DFT results

1. Hf5FeS6 (P-31m): optPBE-vdW (remark: not the ground state) mean atomic volume 17 Å³ per atom
2. Sb4AlNAs4 (I-4): LDA mean atomic volume 23 Å³ per atom
3. Co3Ni2 (C2/m): HSE06 (remark: doubtful: the cell isn't fully relaxed) mean atomic volume 11 Å³ per atom
4. Ba2ZnTeO6 (Fm-3m): PET-OMAD-S (machine-learned potential) mean atomic volume 14 Å³ per atom
5. NaSrInF6 (P312): PBEsol mean atomic volume 16 Å³ per atom
6. CrB-type VB, ε_biax = +1.2% in the (100) plane: PBEsol mean atomic volume 9 Å³ per atom [measured: unstrained VB (Cmcm): volume = 9.43 Å³/atom (diffraction)]
7. CsHS (I4/m): SCAN0 mean atomic volume 26 Å³ per atom
8. VPd7 (I4/mmm), +2% uniaxial strain along [110]: GFN1-xTB (tight binding) mean atomic volume 15 Å³ per atom
9. Rb2SiF2Cl4 (C2/m): SevenNet-0 (machine-learned potential) mean atomic volume 28 Å³ per atom
10. Mg2Pb2SnS5 (R3m), under 2 GPa pressure: r2SCAN mean atomic volume 22 Å³ per atom
11. WNbS2Se2 (P-6m2): LDA mean atomic volume 19 Å³ per atom
12. Ag2AlInO4 (C2/m): PET-OMAD-S (machine-learned potential) mean atomic volume 13 Å³ per atom
13. BaRuAs (P4/nmm), ε_biax = -1% in the (001) plane: HSE06 mean atomic volume 28 Å³ per atom
14. CaSnF6 (C2/m): r2SCAN mean atomic volume 19 Å³ per atom
15. Zr2TiNb6 (Fmmm), at 3 GPa: PBEsol mean atomic volume 18 Å³ per atom
16. Sr4Se2BrCl3 (Cm): PBEsol mean atomic volume 30 Å³ per atom
17. TaIr2In (I4/mmm): HISS mean atomic volume 16 Å³ per atom
18. Pb3SeTe2 (Immm), +1% biaxial strain in the (001) plane: LDA mean atomic volume 32 Å³ per atom
19. ScLiGa2 (R-3m): MS-PBEl mean atomic volume 18 Å³ per atom
20. AgInGeSe4 (I-4): HSE06 mean atomic volume 27 Å³ per atom
21. BaSrHf2O6 (Imm2): HISS mean atomic volume 14 Å³ per atom
22. fluorite CdF2 (Fm-3m), -1.5% uniaxial strain along [111]: rev-vdW-DF2 mean atomic volume 13 Å³ per atom [measured: unstrained CdF2 (Fm-3m): volume = 13.03 Å³/atom (diffraction)]
23. Ba2Bi2O2TeS2 (C2/m): SevenNet-0 (machine-learned potential) mean atomic volume 29 Å³ per atom
24. NaZnAs (P4/nmm): PET-OMat-S (machine-learned potential) mean atomic volume 21 Å³ per atom